| compound | symmetry | system | method | remark | result | expt. |
|---|---|---|---|---|---|---|
| Mn2BaSb2 | I4/mmm | +1% axial strain in the [100] direction | PBEsol | not the ground state | magnetic moment 1.42 μB per atom | - |
| AlNi2Mg | P4/mmm | +1.5% axial strain in the [110] direction | r2SCAN | - | average volume per atom 12.8 Å³ per atom | - |
| Ag2Te | P63/mmc | - | r2SCAN | - | average DOS within approximately ±0.2 eV of the Fermi level 0.141 states/eV per atom | - |
| MgS | Pmmn | - | PET-OMat-S (machine-learned potential) | - | average lattice thermal conductivity at 300 K 9.801 W/mK; isotopically pure lattice thermal conductivity κ_pure at 300 K, averaged over x, y and z 10.04 W/mK | - |
| ordered SrGa1.5Al0.5 | Cm | - | PET-MAD-S 1.6 (machine-learned potential) | without LO-TO splitting | maximum zone-center phonon frequency (no LO-TO splitting) 256 1/cm | - |
| Nb2GaC MAX phase | P63/mmc | -1.5% biaxial strain in the (0001) plane | r2SCAN | - | strain component in the direction normal to (0001) 1.452 % | - |
| PtTa | P4/mmm | - | HSEsol | - | average DOS within approximately ±0.2 eV of the Fermi level 0.368 states/eV per atom; avg. Fermi velocity v_F 8.891 10⁵ m/s | - |
| WTa5 | P2/m | - | EAM (force field) | - | highest zone-center phonon frequency of the computed cell 182.4 1/cm | - |
| Mg3Zn4Se7 | R3 | - | r2SCAN | without LO-TO splitting | maximum zone-center phonon frequency (no LO-TO splitting) 299 1/cm | - |
| Nb3LiO8 | C2/c | - | r2SCAN | - | static dielectric constant ε_0 30.1 | Nb3LiO8 (P21/c): static permittivity = 34 |
| SrLa2Ga3 | P4/mmm | - | r2SCAN | without LO-TO splitting | maximum zone-center phonon frequency (no LO-TO splitting) 134 1/cm | - |
| rock-salt HfN | Fm-3m | +2.4% axial strain in the [111] direction | r2SCAN | - | average volume per atom 11.7 Å³ per atom | unstrained HfN (Fm-3m): volume = 11.53 Å³/atom (diffraction) |
| ordered KSn0.5Ge0.5Br3 | R3 | - | MACE-MPA-0+D3(BJ) (machine-learned potential) | - | bulk modulus 20 GPa | - |
| ZnCu2SiS2Se2 | Fmm2 | -2% biaxial strain parallel to (001) | HSE06 | - | longest Zn bond length in the first coordination shell 2.442 Å; strain component in the direction normal to (001) 2.316 % | - |
| NbZrGe2Sb2 | P4mm | -3% biaxial strain parallel to (001) | r2SCAN | - | average volume per atom 19.3 Å³ per atom | - |
| ordered CdS0.8Te0.2 | I-4 | - | PBEsol | - | elastic constant C13 49.96 GPa; elastic constant C33 69.19 GPa; elastic constant C44 24.37 GPa; Poisson's ratio (Voigt–Reuss–Hill average) 0.365; longitudinal acoustic velocity (polycrystalline average) 3.904 km s⁻¹; transverse elastic wave velocity in the polycrystal 1.801 km s⁻¹ | - |
| Al2In2N3As | Pm | -1% biaxial strain parallel to (001) | PET-MAD-S 1.6 (machine-learned potential) | without LO-TO splitting | maximum zone-center phonon frequency (no LO-TO splitting) 659 1/cm | - |
| Ni4HgCa | F-43m | - | r2SCAN | doubtful: the cells may be in different spin or electronic states, so their differences needn't come from the stated change | softest optical mode frequency at q = 0 (negative if unstable) 95.35 1/cm | - |
| Al5Zr4B3 | P-6m2 | - | TM | - | average DOS within approximately ±0.4 eV of the Fermi level 0.173 states/eV per atom | - |
| AuSr2Sb | Fm-3m | - | GAM | - | average volume per atom 32.9 Å³ per atom | - |
| AlBAs2 | R3m | +1% biaxial strain parallel to (0001) | PET-MAD-S 1.6+D3(BJ) (machine-learned potential) | - | average volume per atom 18.3 Å³ per atom | - |
| alpha-SnS | Pnma | +3% biaxial strain in the (001) plane, other dimensions held | LDA | - | strain energy 12.07 meV/atom; direction-averaged in-plane stress σ_ip (positive for tension) 2.530 GPa | - |
| rock-salt GaN | Fm-3m | - | RPA@r2SCAN | - | ΔH_f -0.16 eV atom⁻¹ | GaN (P63mc): formation enthalpy = -37.7 kcal/mol (N2 equilibrium pressure) |
| La2Rh3Ge | R-3m | -4.5% biaxial strain in the (0001) plane | WC | - | average DOS within approximately ±0.2 eV of the Fermi level 0.614 states/eV per atom | - |